Compound; Symmetry; System; Method; Remark; Result; measured
TlAu3O6; C2/m; two-dimensional crystal, 2 layers thick; HSE06+D3; -; calculated smallest direct gap 3.284 eV; -
Ti3Ge; I4/mmm; Al substituting for Ge, 1/9 substitution; MS-B86bl; doubtful: it includes the strain energy of another functional's geometry; substitution energy 0.65 eV; -
Sr5Mg4Zn; P4/mmm; Ga substituting for Zn, 1/4 substitution; r2SCAN+SOC; doubtful: it includes the strain energy of another functional's geometry; substitution energy -0.59 eV; -
TiAgCuAl; P4mm; (110) surface, 6.0 Å film; DFT (LDA); -; work function 4.19 eV; -
V2Fe3NiZn6; I4mm; -; DFT-PBEsol; doubtful; calculated band gap 0.00 eV; -
Ta6Ru7; R-3m; neutral Ru vacancy (6-fold site), 52-atom supercell, Ta-rich conditions; DFT-HSE06; doubtful: it includes the strain energy of another functional's geometry; formation energy 1.51 eV; -
Fr2SnI4; -; (100) film, about 12 Å thick (on the ordered crystal's own axes); DFT-HSE06; -; ionization energy 4.92 eV; -
Pd5Sn; C2/m; -; PET-OMat-S (machine-learned potential); -; volume 16.0 Å³ per atom; -
SrMgSn; Pnma; (010) surface, 9.7 Å film; DFT-HSE06; -; electron affinity 2.80 eV; -
Sb2SeTe2; P2/m; two-dimensional crystal, 3 layers thick; r2SCAN+D3(BJ); -; electron affinity 4.50 eV; -
(100) Ag2AuVS4 surface; I-42m; 8.3-Å-thick slab; DFT-PBEsol; -; surface energy 0.25 J/m²; -
InGa2Al3Sb6; Pm; neutral Ga antisite on the Al site (site 3 of 3), supercell size: 48 atoms, reference: pure elements; DFT-r2SCAN; -; formation energy 0.11 eV; -
CaMnRuGe2; I-4m2; -; DFT (LDA); doubtful: it includes the strain energy of another functional's geometry; formation energy -0.42 eV per atom; -
Ca2Pd2Cu; Fdd2; -; DFT-r2SCAN; -; volume 20.7 Å³ per atom; -
(101) LaAu2Ag2 surface; I4/mmm; 11.5-Å-thick slab; DFT-PBEsol; -; work function 4.26 eV; -
YScAl4; F-43m; Mg substituting for Sc, 1/8 substitution; DFT-PBEsol; -; density of states within about 0.4 eV of the Fermi level 0.545 states/eV per atom; -
MoPt2Ag; P4/mmm; -; EAM (force field); -; "shear modulus (Hill average) 40.50 GPa; Young's modulus (Hill average) 111.8 GPa; elastic constant C11 256.8 GPa; elastic constant C12 101.0 GPa; elastic constant C13 133.4 GPa; elastic constant C33 171.5 GPa"; -
PbZrO3; R-3c; -; SCAN; -; "onset of strong absorption (10 per μm) 3.537 eV; reflectance at 589 nm 19.48 %; refractive index at 589 nm 2.580; extinction coefficient at 589 nm 0.000; refractive index at 193 nm 2.474; extinction coefficient at 193 nm 1.887"; PbZrO3 (Pbam): refractive index = 2.2 (at 589 nm, greatest principal value)
(010) NiCu2Al2 surface; Cm; 3.5-Å-thick slab; DFT-PBEsol; doubtful; density of states within about 0.2 eV of the Fermi level 0.347 states/eV per atom; -
MnV2WO8; Cmmm; -; DFT-PBEsol; -; volume 10.1 Å³ per atom; -
Ba2BiAs5; Cm; -; DFT-HSE06; -; calculated band gap 0.00 eV; -
(010) Hf3Rh2CuGaAl2 surface; Amm2; 6.2-Å-thick slab; DFT-r2SCAN; -; work function 4.21 eV; -
HfTi2Te3; P-62c; -; DFT-r2SCAN; -; formation energy -0.72 eV per atom; -
YInO3; P63cm; Ru substituting for In, 1 in 6; DFT-PBEsol; doubtful: differences from other cells or methods may come from unequal k-meshes, smearings or other settings; largest spin moment on one atom 1.849 μB; -
CoPt5Ni6; Immm; -; EAM (force field); -; volume 12.3 Å³ per atom; -
MgMn2Cl6; C2/m; neutral Mn vacancy, supercell size: 36 atoms; r2SCANh; not the ground state; "calculated widest gap near the Fermi level 2.204 eV; calculated gap between filled and empty levels 0.936 eV; net spin moment of the cell 33 μB; largest spin moment on one atom 4.592 μB"; -
(010) BaIn4Sb2 surface; C2/m; 10.2-Å-thick slab; DFT-HSE06; -; density of states within about 0.2 eV of the Fermi level 0.272 states/eV per atom; -
SnGe2Te3; Cm; -; DD-RSH-CAM; -; "calculated widest gap near the Fermi level 0.478 eV; calculated gap between filled and empty levels 0.478 eV"; -
SrTe; P63/mmc; -; DFT-PBEsol; -; calculated band gap 1.70 eV; SrTe (Fm-3m): smallest direct gap = 3.6 eV (optical spectroscopy)
(100) HfNbAu surface; P4/nmm; 8.5-Å-thick slab; DFT (LDA); doubtful: it includes the strain energy of another functional's geometry; surface energy 2.33 J/m²; -
CsRbNaYCl6; F-43m; -; DFT-PBEsol; -; "mean electronic relative permittivity 2.790; long-wavelength refractive index (mean over directions) 1.670; birefringence (extraordinary less ordinary index) 0.000"; -
NiTa2O6; P42/mnm; Al substituting for Ni, 1 in 4; DD-r2SCANH; -; "calculated widest gap near the Fermi level 3.290 eV; calculated gap between filled and empty levels 0.000 eV; net spin moment of the cell 5 μB; largest spin moment on one atom 1.745 μB"; -